{"compound": "ordered Ta1.5Nb0.5O5", "space_group": "Pm", "system": "under biaxial strain of +4.5% in the (100) plane", "method": "PET-OMAD-S (machine-learned potential)", "V/N [Å3/atom]": 15}
{"compound": "W3ZrSi4", "space_group": "Pmm2", "method": "GGA-PBEsol", "V/N [Å3/atom]": 15}
{"compound": "beta-cristobalite SiO2", "space_group": "I-42d", "system": "under biaxial strain of +1% in the (001) plane", "method": "SevenNet-0+D3(BJ) (machine-learned potential)", "V/N [Å3/atom]": 15, "experimental value": "unstrained SiO2 (P3221): volume 12.57 Å³/atom (diffraction)"}
{"compound": "KNbO3", "space_group": "Pm-3m", "method": "PET-MAD-S 1.6 (machine-learned potential)", "V/N [Å3/atom]": 13, "experimental value": "KNbO3 (P4mm): volume 12.98 Å³/atom (diffraction)"}